First-principles data

Formula	Space group	System	Method	Computed bandgap [eV]	experiment
CaPb3I8	-	2D sheet, isotropic in-plane strain of +1.5%	HSE06@PBE	3.37	-
Al5GaAs4Sb2	P1, triclinic	+2% (100) biaxial strain, out-of-plane dimension fixed	PBE0@PBE	1.97	-
Zr3O	R32, rhombohedral	strained +0.75% in shear between [0001] and [1-100]	GGA-PBEsol	0.00	-
rubidium trisulfide	Cmc2_1, orthorhombic	at the lattice parameters of Cs2S3	HSE	2.39	-
CaMg4Y	F-43m, cubic	-	GGA-PBE	0.00	-
LiAg3Pd2H4	Amm2, orthorhombic	uniaxial strain ∥ [100]: +1%	MS2	0.00	-
Ce2SnO6	P-3m1, trigonal	-	r2SCAN0	3.98	-
GaCu2	I4/mmm	-	GGA-PBE	0.00	-
Zn2AsI	R-3m, rhombohedral	-	GGA-PBEsol	0.00	-
tetragonal strontium zirconate	-	uniaxial strain ∥ [001]: -1.6%	BLYP	3.54	-
lead zirconate	Amm2, orthorhombic	-	LDA	2.55	-
WMo2Si6	C222, orthorhombic	uniaxial strain ∥ [010]: -3%	HSE	0.47	-
K4CdP2	R-3m, rhombohedral	uniaxial strain ∥ [11-20]: +1.6%	LDA	0.69	-
ordered Sc0.4Ga0.4Al0.2N	R-3m, rhombohedral	-	LAK	1.87	-
ordered AgCl0.5Br0.5	R-3m, rhombohedral	-1.5% biaxial strain parallel to (0001)	revPBE+D3(BJ)	0.77	-
platinum ditelluride	-	2D sheet	HSE	1.16	-
GeSi2N4	P21/m	-	HSE06@PBE	5.26	-
B1 aluminum nitride	-	+0.8% biaxial strain parallel to (111)	HSE	5.98	unstrained AlN (P63mc): band gap = 6.0 eV (direct)
ordered Ta5Ge1.5Si1.5	Fmm2, orthorhombic	[100] axis strained by +2%, remaining dimensions unchanged	r²SCAN	0.00	-
antifluorite magnesium germanide	-	-	HSEsol	0.51	band gap = 0.54 eV (polycrystal)
CuAu-ordered Ga0.5Al0.5N	-	strained +3% in shear between [110] and [001]	HSE06@PBE	4.11	-
Ga3SbSe3Te3	Cm, monoclinic	-	GGA-PBE	0.00	-
La2TiRuO6	P4/mmm, tetragonal	-	LDA	0.00	-
niobium pentoxide	Pbam, orthorhombic	+0.75% biaxial strain parallel to (001)	r²SCAN	2.98	unstrained Nb2O5 (amorphous): band gap = 3.4 eV
Pb2HfNbO6	P4/mmm	-	LAK	0.00	-
InGaPAs	P3m1	+1.2% biaxial strain in the (0001) plane	HSE	0.59	-
Ga3PAsSb	Imm2, orthorhombic	+1% (001) biaxial strain, out-of-plane dimension fixed	GLLB-SC	0.63	-
MgCd2S3	P63mc	-2% biaxial strain in the (10-10) plane	HSE06@PBE	2.56	-
tin diselenide	-	2D sheet	GGA-PBE	0.84	-
ordered Cd0.25Mg0.75O	Cm, monoclinic	-	GGA-PBE	1.80	-
Ba2SrTi3O9	Cmmm, orthorhombic	uniaxial strain ∥ [100]: +0.8%	GGA-PBEsol	1.75	-
ordered InAl0.5Ga0.5O3	R3, rhombohedral	-	mBJ	3.81	-